- orthorhombic copper germanium selenide(1 0 0) slab, d_slab = 4.0 Å: PBEsol calculated direct gap Eg,dir 0.562 eV [expt.: bulk Cu2GeSe3 (Imm2): band gap = 0.78 eV (direct)]
- AlGaAs₂ (space group Pmn2₁): PBEsol calculated direct gap Eg,dir 1.129 eV
- BPC₂(1 1 0) slab (space group P222₁), d_slab = 8.6 Å: HSE06@PBE calculated direct gap Eg,dir 0.856 eV
- GaInPAs(112̄0) slab (space group R3m), d_slab = 12.4 Å: PBE+D3(BJ) calculated direct gap Eg,dir 0.941 eV
- InBPSb (space group P3m1): PBE calculated direct gap Eg,dir 0.407 eV
- cadmium orthostannate, (010) slab, thickness ≈ 10 Å: GLLB-SC calculated direct gap Eg,dir 2.211 eV
- Cd₃MgO₄(0 1 0) slab (space group Cm), d_slab = 8.9 Å: HSE06 calculated direct gap Eg,dir 2.226 eV
- ZnBe₃STeSe₂(0 1 0) slab (space group Cm), d_slab = 3.8 Å: LDA calculated direct gap Eg,dir 2.126 eV
- aluminum nitride (space group Fm3̄m): r2SCAN calculated direct gap Eg,dir 6.389 eV [expt.: AlN (F-43m): smallest direct gap = 5.93 eV (film, spectroscopic ellipsometry)]
- GaIn₂ScO₆(112̄0) slab (space group P6̄m2), d_slab = 5.1 Å: PBE calculated direct gap Eg,dir 1.557 eV
- HfSiC₂(112̄0) slab (space group P6₃mc), d_slab = 8.3 Å: HSE06@PBE calculated direct gap Eg,dir 1.881 eV
- w-boron nitride(101̄0) slab, d_slab = 11.1 Å: PBE calculated direct gap Eg,dir 4.664 eV [expt.: BN (hexagonal (h-BN), P63/mmc): smallest direct gap = 6.4 eV (film, 300 K, photocurrent spectroscopy)]
- AlGa₂As₃(1 0 0) slab (space group I4̄m2), d_slab = 6.1 Å: LDA calculated direct gap Eg,dir 0.685 eV
- GaScN₂ (space group R3̄m): LDA calculated direct gap Eg,dir 2.636 eV
- ZB gallium(III) arsenide(1 1 0) slab, d_slab = 10.2 Å: HSE06@PBE calculated direct gap Eg,dir 1.480 eV [expt.: bulk GaAs (F-43m): band gap = 1.42 eV (298 K, direct)]
- rhombohedral bismuth(III) telluride (space group R3̄m), nanosheet, N = 2 layers: r²SCAN+rVV10 calculated direct gap Eg,dir 0.873 eV [expt.: bulk Bi2Te3 (R-3m): smallest direct gap = 0.18 eV]
- ScGaAlN3 (space group Imm2), (010) surface, 4.4 Å film: HSEsol calculated direct gap Eg,dir 3.002 eV
- Hg (space group P63/mmc), (11-20) surface, 6.5 Å film: r²SCAN+D3(BJ)-ATM calculated direct gap Eg,dir 0.873 eV
- Cd₄SSeTe₂(0 1 0) slab (space group Cm), d_slab = 8.8 Å: PBE calculated direct gap Eg,dir 1.477 eV
- lithium nitride hydride(1 1 0) slab (space group I4₁/a), d_slab = 5.1 Å: PBE+D2 calculated direct gap Eg,dir 1.659 eV
- K₂Sb₂HfS₆(101̄0) slab (space group P3̄), d_slab = 5.9 Å: PBE calculated direct gap Eg,dir 0.981 eV
- Ge₂BiSbTe₅(0 1 0) slab (space group Cm), d_slab = 6.2 Å: HSE06 (remark: doubtful: differences from other cells or methods may come from unequal k-meshes, smearings or other settings) calculated direct gap Eg,dir 1.133 eV
- lithium aluminum oxide(0 0 1) slab (space group P4₁2₁2), d_slab = 9.4 Å: WC calculated direct gap Eg,dir 3.749 eV
- lithium aluminum disulfide(112̄0) slab (space group P3m1), d_slab = 5.6 Å: HSE03 calculated direct gap Eg,dir 3.795 eV
- BiSbTe₃ (space group R3m), nanosheet, N = 3 layers: HSE06 calculated direct gap Eg,dir 0.563 eV
- W₂SeTe₃ (space group C2/m), nanosheet, N = 2 layers: LDA calculated direct gap Eg,dir 1.037 eV
- ferroelectric LiNbO3 (space group R3c), (11-20) surface, 10.4 Å film: HSE06@PBE calculated direct gap Eg,dir 5.038 eV [expt.: bulk LiNbO3 (R3c): smallest direct gap = 4.3 eV (single crystal, 298 K, direct transition)]
- hexagonal lanthana(0001) slab (space group P3̄m1), d_slab = 6.0 Å: HSE06@PBE calculated direct gap Eg,dir 5.519 eV [expt.: La2O3 (C-form, Ia-3): optical gap = 5.6 eV (film, onset of strong absorption, UV absorption edge)]
- ZnHg₂Mg₂Te₅(0 1 0) slab (space group Cm), d_slab = 4.5 Å: PBE0@PBE calculated direct gap Eg,dir 3.380 eV
- ZnMgO₂ (space group C2/m): PBE calculated direct gap Eg,dir 2.340 eV [expt.: ZnMgO2 (alloy, P63mc): band gap = 4.5 eV (film)]
- Ge₂STe(0 1 0) slab (space group Cm), d_slab = 12.1 Å: HSE06 calculated direct gap Eg,dir 1.441 eV
- 6H-zinc sulphide(101̄0) slab (space group P6₃mc), d_slab = 10.8 Å: PBEsol calculated direct gap Eg,dir 1.092 eV [expt.: bulk ZnS (6H, P63mc): band gap = 3.84 eV]